| Compound | Space group | Case | Method | Remark | Result | observed |
|---|---|---|---|---|---|---|
| trigonal Rh3Si2 | P-3m1, no. 164 | +1% (0001) biaxial strain | GGA-PBEsol | without LO-TO splitting | highest zone-center phonon frequency 354 cm⁻¹ | - |
| orthorhombic ZrTiSi2 | Pmn21, no. 31 | +1% (001) biaxial strain | MS2 | - | density of states within about 0.2 eV of the Fermi level 0.262 states/eV per atom | - |
| tetragonal ScHf4N5 | I4/m, no. 87 | -3% [110] uniaxial strain, lateral dimensions fixed | GGA-PBE | doubtful | energy relative to the unstrained cell 18.00 meV/atom | - |
| rhombohedral WMoN | R3m, no. 160 | external pressure of 1.5 GPa | WC | - | density of states within about 0.2 eV of the Fermi level 0.545 states/eV per atom; mean Fermi velocity 4.063 10⁵ m/s | - |
| wurtzite gallium(III) nitride | P63mc, no. 186 | - | LAK | - | volume 11.8 Å³ per atom | volume = 11.52 Å³/atom (diffraction) |
| HP3-silicon disulfide | - | - | LDA | without LO-TO splitting | highest zone-center phonon frequency 548 cm⁻¹ | SiS2 (bulk chain structure of edge-sharing tetrahedra, Ibam): highest zone-centre phonon = 630 cm⁻¹ (Raman) |
| hexagonal W3MoS8 | P-6m2, no. 187 | - | HSE06@PBE | - | calculated smallest direct gap 2.070 eV | Mo0.25W0.75S2 (alloy, P63/mmc): optical gap = 1.9 eV (1 layer, reflectance contrast at room temperature) |
| cubic Zn3P2 (zinc phosphide) | Ia-3, no. 206 | - | GGA-PBEsol | - | formation energy -0.14 eV per atom | Zn3P2 (P42/nmc): formation enthalpy = -160 kJ/mol (298 K, thermochemical tables) |
| beta-silicon nitride | - | external pressure of 10 GPa | GFN1-xTB (tight binding) | - | hole mass (harmonic mean over directions) 1.625 m_e | - |
| trigonal Al3SbAs2 | P3m1, no. 156 | - | PBEsol+D3 | - | calculated band gap 0.66 eV | - |
| WMoC | Pnc2 | +3% uniaxial strain along [100] | RPBE | - | density of states within about 0.4 eV of the Fermi level 0.531 states/eV per atom | - |
| rock-salt tin monotelluride | Fm-3m, no. 225 | - | MACE-MPA-0 (machine-learned potential) | - | shear modulus (Hill average) 20.75 GPa; Young's modulus (Hill average) 52.61 GPa; elastic constant C11 97.22 GPa; elastic constant C12 8.01 GPa; elastic constant C44 11.72 GPa; Poisson's ratio (Hill average) 0.268 | shear modulus = 20.8 GPa (isotropic average of measured elastic constants), Young's modulus = 51.2 GPa (ultrasonic pulse echo), C11 = 112.5 GPa (298 K), C12 = 7.5 GPa (298 K), C44 = 9.69 GPa (298 K), Poisson's ratio = 0.3 (ultrasonic pulse echo) |
| orthorhombic La2LuTaO7 | Cmmm, no. 65 | - | GGA-PBEsol | - | volume 14.3 Å³ per atom | - |
| FeZn13 | C2/m | +1.6% biaxial strain in the (001) plane, other dimensions held | GGA-PBEsol | - | density of states within about 0.4 eV of the Fermi level 0.288 states/eV per atom; mean in-plane stress, positive in tension 3.587 GPa | - |
| monoclinic WTa | P21/m, no. 11 | - | revPBE | - | density of states within about 0.2 eV of the Fermi level 0.751 states/eV per atom; mean Fermi velocity 5.568 10⁵ m/s | - |
| monoclinic Fe6Co | C2/m, no. 12 | -0.8% (001) biaxial strain | GGA-PBE | - | volume 11.4 Å³ per atom | - |
| Ce2Pt2CdPb | Cm | +4.5% biaxial strain in the (001) plane, other dimensions held | GGA-PBE | doubtful: the average over energy may be far from the value at the Fermi level itself, and can even change the other way | density of states within about 0.2 eV of the Fermi level 2.355 states/eV per atom; spin polarisation near the Fermi level 71.25 % | - |
| monoclinic Zn2Al5 | C2/m, no. 12 | +3% (001) biaxial strain | r²SCAN | - | longest distance from Al to its first shell of neighbours 2.929 Å; strain normal to the (001) plane -1.921 % | - |
| trigonal ZrWC | P3m1, no. 156 | - | GGA-PBEsol | - | formation energy -0.39 eV per atom | - |
| Pb3Ti2SnO9 | Pm | -1.6% uniaxial strain along [010] | GGA-PBE | doubtful | hole mass (harmonic mean over directions) 0.700 m_e | - |
| tetragonal Tl2BrI | P4/mmm, no. 123 | - | GGA-PBE | doubtful | hole mass (harmonic mean over directions) 0.688 m_e | - |
| hexagonal MoRu | P-6m2, no. 187 | +0.8% (0001) biaxial strain | LDA | without LO-TO splitting | highest zone-center phonon frequency 173 cm⁻¹ | - |
| Cd3SiGe2N6 | C2/m | - | HSE06@PBE | - | calculated smallest direct gap 2.352 eV | - |
| PbZn4S4Se | R3m | - | MACE-MPA-0 (machine-learned potential) | - | volume 23.4 Å³ per atom | - |